Calculations on V2PbGe (Pmmm) with PBEsol yield an average DOS within approximately ±0.2 eV of the Fermi level of 0.903 states/eV per atom and an average Fermi velocity of 3.356 10⁵ m/s. Calculations on ordered RbTa₀.₅Nb₀.₅O₃ (Fm3̄m) with MACE-MPA-0 (machine-learned potential) yield a bulk modulus B of 169 GPa. With PBEsol, we obtain for C₄Hf₆SiV (P6̄m2) an average DOS within approximately ±0.4 eV of the Fermi level of 0.478 states/eV per atom, a DOS spin polarization near EF of 16.18 % and a max. atomic spin moment ms of 1.013 μ_B. Calculations on B₃N₅Sb₂ (R3m) with CHGNet 0.3.0 (machine-learned potential) yield an atomic volume of 10 Å³/atom. With PET-OMat-S+D3(BJ) (machine-learned potential), we obtain for BaCl₂ (Pnma) (remark: without LO-TO splitting) a highest optical phonon frequency at Γ of 204 cm^-1. With GFN1-xTB (tight binding), we obtain for Pt₉Re (P6̄m2) (remark: doubtful: it relaxed to a cell whose proportions differ from the given one's by over 8%; without LO-TO splitting) a highest optical phonon frequency at Γ of 118 cm^-1. With MACE-MPA-0 (machine-learned potential), we obtain for KInCu2O4 (Amm2) an atomic volume of 13 Å³/atom. Calculations on CoMn₂Ni (Pmmm) (ε_biax = -2% in the (001) plane) with MEAM (force field) yield a strain-induced change in total energy of 7.912 meV atom⁻¹ and an average in-plane stress (tensile positive) of -5.534 GPa. Calculations on FeCoPtNi (Pmm2) with vdW-DF-C09 yield a net magnetization of 1.4 Bohr magnetons per atom. As measured, FeCoPtNi (alloy, Fm-3m) has a saturation moment per atom of 1.452 μB (50 K, isothermal magnetization). With SCAN, we obtain for GaN₅Sc₂Y₂ (C2/m) (with the lattice vectors of Y₂Sc₂InN₅) an orientationally averaged effective hole mass (harmonic average) of 0.470 mₑ. Calculations on ordered Cd₀.₂₅Zn₀.₇₅S (P3m1) (under +2.25% shear between [0001] and [112̄0]) with PBE yield an orientationally averaged effective hole mass (harmonic average) of 0.482 mₑ, a strain-induced change in total energy of 0.778 meV atom⁻¹ and a tangential stress of 0.518 GPa. Calculations on a two-dimensional (2D) nanosheet of ordered SnGePI₀.₅Br₀.₅ (biaxial in-plane strain ε = +0.75%) with HSE06 (remark: doubtful: the k-points may have missed a band edge, or a crossing of bands) yield a computed Eg of 1.5 eV.